BeOsSi in I4mm, No. 107 was studied in WC, where its theoretical smallest direct gap equals 1.467 eV.

ordered InSe₂.₅S₀.₅ in P1, No. 1 (uniaxially strained by +2% along [001], zero transverse strain) was studied in HSE06+D3(BJ), where its theoretical smallest direct gap equals 1.467 eV, its energy relative to the unstrained cell equals 1.749 meV/atom and its uniaxial stress, positive in tension equals 1.004 GPa.

Li₂GeSSe₂ in Imm2, No. 44 was studied in r²SCAN, where its theoretical smallest direct gap equals 0.685 eV.

ordered Ba₀.₅Sr₀.₅SeO₃ in R3̄, No. 148 was studied in GGA-PBEsol, where its theoretical smallest direct gap equals 4.384 eV.

monoclinic HfO2 in P21/c was studied in HSE, where its theoretical smallest direct gap equals 5.742 eV. In the lab, it shows a smallest direct gap of 5.61 eV (monoclinic, powder, 300 K, diffuse reflectance).

ordered Mg₀.₄Cd₀.₆Se in R3̄m, No. 166 was studied in GGA-PBEsol (remark: doubtful: the gap is so narrow that the bands may be crossed or inverted), where its theoretical smallest direct gap equals 0.352 eV.

Within HSE, aluminum niobate (AlNbO₄) in P2/c, No. 13 is found to have a theoretical smallest direct gap of 4.908 eV.

Within r2SCAN0, ordered In₀.₂Ga₀.₄Al₀.₄As in Cm, No. 8 is found to have a theoretical smallest direct gap of 2.441 eV.

Within r2SCAN+D3(BJ), Ba₂GaO₃Br in P4/nmm, No. 129 is found to have a theoretical smallest direct gap of 2.683 eV.

CsKZrF₆ in P312, No. 149 ((101̄0) biaxial strain, ε = -3%) was studied in HSE, where its theoretical smallest direct gap equals 8.908 eV.

Within GGA-PBEsol, CsYSSe in R3m, No. 160 is found to have a theoretical smallest direct gap of 2.408 eV.

Within evGW0@PBEsol, wurtzite gallium phosphide in P6₃mc, No. 186 (P = 0.5 GPa) is found to have a theoretical smallest direct gap of 2.285 eV. When GaP (P63mc) is measured, the band gap is 2.19 eV (nanostructure, film, 10 K, photoluminescence excitation).

Within HSE, ordered Si₀.₅Ge₀.₅ in Cm, No. 8 (P = 3 GPa) is found to have a theoretical smallest direct gap of 1.513 eV.

Within HSE, Si2N2O in Cmc21 is found to have a theoretical smallest direct gap of 6.607 eV.

Within r²SCAN, Ba₂ScNaO₄ in P4/mmm, No. 123 is found to have a theoretical smallest direct gap of 1.160 eV.

Within HSE, KSbTe2 in R3m is found to have a theoretical smallest direct gap of 1.722 eV and a hole mass (harmonic mean over directions) of 0.764 m_e.

Within GW (G0W0@r2SCAN), ordered PbS₀.₅Te₀.₅ in R3̄m, No. 166 is found to have a theoretical smallest direct gap of 0.996 eV.

MgB2SeS3 in Cm (+1.5% biaxial strain in the (100) plane) was studied in LDA, where its theoretical smallest direct gap equals 1.909 eV.

Ca₃MgF₈ in Immm, No. 71 was studied in TM, where its theoretical smallest direct gap equals 6.441 eV.

indium monotelluride (InTe) in P3̄m1, No. 164 was studied in SOGGA (remark: doubtful: the gap is so narrow that the bands may be crossed or inverted), where its theoretical smallest direct gap equals 0.060 eV. In the lab, InTe (tetragonal TlSe-type, I4/mcm) shows a band gap of 0.4 eV (77 K, scanning tunnelling spectroscopy).

Within DD-r2SCANH, BaSrHf₃O₈ in Cm, No. 8 is found to have a theoretical smallest direct gap of 7.289 eV.

B2NP in Pmc21 was studied in M06-HF, where its theoretical smallest direct gap equals 6.859 eV.

AlB2N3 in Cm (-2% uniaxial strain along [100]) was studied in SCAN+rVV10, where its theoretical smallest direct gap equals 3.869 eV.

lithium thioindate (LiInS₂) in R3m, No. 160 was studied in B3PW91, where its theoretical smallest direct gap equals 2.117 eV. In the lab, LiInS2 (Pna21) shows a band gap of 3.54 eV (single crystal).

Within HSE, wurtzite magnesium telluride in P6₃mc, No. 186 (uniaxial strain ∥ [112̄0]: -1%) is found to have a theoretical smallest direct gap of 3.291 eV, an energy relative to the unstrained cell of 0.398 meV/atom and a uniaxial stress, positive in tension of -0.378 GPa. Measurements on unstrained MgTe (β, wurtzite, P63mc) find a band gap of 3.49 eV (direct).

Within HSE, Li₂AuH₅ in I4mm, No. 107 is found to have a theoretical smallest direct gap of 3.083 eV.

SrO3 in Aea2 was studied in LDA, where its theoretical smallest direct gap equals 2.162 eV.

RbNa₂CuO₂ in I4/mmm, No. 139 was studied in LC-ωPBE, where its theoretical smallest direct gap equals 9.024 eV.

Within HSE, strontium hafnate (SrHfO₃) in Cmcm, No. 63 ((001) biaxial strain, ε = -2%) is found to have a theoretical smallest direct gap of 5.473 eV. In the lab, SrHfO3 (Pnma) shows a band gap of 6.1 eV (film, spectroscopic ellipsometry).

ordered Mg₂Ge₀.₅Si₀.₅O₄ in P3m1, No. 156 was studied in LDA, where its theoretical smallest direct gap equals 3.954 eV.

K2InBiI6 in R-3 was studied in revM06, where its theoretical smallest direct gap equals 3.053 eV.

LaSb₂O₄Cl in P4/mmm, No. 123 (with the lattice vectors of LuSb₂O₄Cl) was studied in r²SCAN, where its theoretical smallest direct gap equals 1.808 eV.